| Crystal | Symmetry | Functional | Result | observed |
|---|---|---|---|---|
| Zn(NO3)2 | R3 | DFT (r2SCAN) | r2SCAN-calculated ε_inf 2.77 | - |
| silver platinum bromide (Ag2PtBr6) | No. 149 | r²SCAN+rVV10 | calculated band gap Eg 0.41 eV | - |
| double perovskite strontium aluminum tantalate | No. 225 | DFT (r2SCAN) | total (electronic + ionic) dielectric constant 23.3 | static permittivity = 12 |
| BaSr2Au | R-3m | DFT (PBEsol) | ωln 5.0 meV; electron–phonon coupling constant times mean square phonon energy 16 meV² | - |
| L12 Ru3Nb | No. 221 | DFT (r2SCAN) | V/N 14.5 Å³ per atom | - |
| Mo3O9·H2O | Cm | DFT (r2SCAN) | V/N 12.3 Å³ per atom | - |
| calcium squarate | No. 12 | DFT (r2SCAN) | ion-clamped dielectric constant 2.95; min ω_opt(Γ) 54 cm⁻¹; top of the phonon spectrum at Γ with the LO–TO correction applied 1843 cm⁻¹ | - |
| lanthanum rhodium phosphide (LaRhP) | No. 187 | anisotropic Eliashberg theory in PBEsol | superconducting transition temperature from anisotropic Eliashberg theory 11.0 K | LaRhP (I41md): superconducting temperature = 2.5 K |
| aluminum thiophosphate | No. 16 | DFT (r2SCAN) | effective mass of electrons 2.43 m_0 | - |
| sodium titanium nickel hydride (Na2TiNiH6) | No. 123 | r²SCAN+rVV10, for the best-conducting or the mean polarisation | lowest plasmon energy (best-conducting or mean polarization) 8.59 eV | - |
| ULiSiO5 | No. 39 | DFT (r2SCAN) | heat of formation -3.08 eV per atom | - |
| titanium dioxide | No. 12 | DFT (PBEsol) | V/N 10.9 Å³ per atom | TiO2 (P42/mnm): volume = 10.40 Å³/atom (diffraction) |